Simulation summary

## Al7As6Sb (R3m)
HSE results
theoretical E$_{g}$ (direct): 1.585 eV

## Cd5SSeTe3 (R3m, No. 160), constrained to the Hg5SSeTe3 lattice
HSE results
theoretical E$_{g}$ (direct): 0.990 eV

## AgBiBr$_{6}$Cs$_{2}$ double perovskite, 2 GPa
GGA-PBEsol results
theoretical E$_{g}$ (direct): 2.243 eV
experimental value: AgBiBr6Cs2 (Fm-3m): smallest direct gap 2.5 eV (film, optical absorption)

## Ba$_{2}$CuFO$_{2}$ (No. 166)
HSE results
theoretical E$_{g}$ (direct): 3.922 eV

## Ba$_{2}$O$_{6}$PbSn (No. 12), uniaxial ε_[100] = +2%, ε$_{⊥}$ = 0
PBEsol+D3(BJ) results
theoretical E$_{g}$ (direct): 0.495 eV

## C$_{2}$CsF$_{2}$O$_{6}$Rb$_{5}$ (No. 6)
r2SCAN+D3(BJ)-ATM results
theoretical E$_{g}$ (direct): 4.110 eV

## AsBa$_{4}$Cl$_{5}$ (No. 71)
HSE results
theoretical E$_{g}$ (direct): 2.288 eV

## Ga6P2As3Sb (Pmm2)
HSE results
theoretical E$_{g}$ (direct): 1.185 eV